First-principles data

## In₂AsN [P4̄m2]
PBE results
volume: 22.1 Å³/atom

## InGaNAs [R3m]
PET-MAD-S 1.6 (machine-learned potential) results
volume: 19.0 Å³/atom

## ZnCdTe2 [Pm]
bond-order (force field) results
volume: 30.6 Å³/atom

## rutile MoO2 [P42/mnm]
PBE results
volume: 11.6 Å³/atom
experiment: volume 11.02 Å³/atom (diffraction)

## Y₄PS₃ [Pm3̄m]
LDA results
volume: 20.2 Å³/atom

## HfNb₂Zr₃Zn₆ [Cmm2]
SevenNet-0 (machine-learned potential) results
volume: 18.1 Å³/atom

## InGaZnO4 [R3m]
MACE-MPA-0+D3(BJ) (machine-learned potential) results
volume: 12.0 Å³/atom

## VNbO₄ [Imm2]
PBE results
volume: 18.1 Å³/atom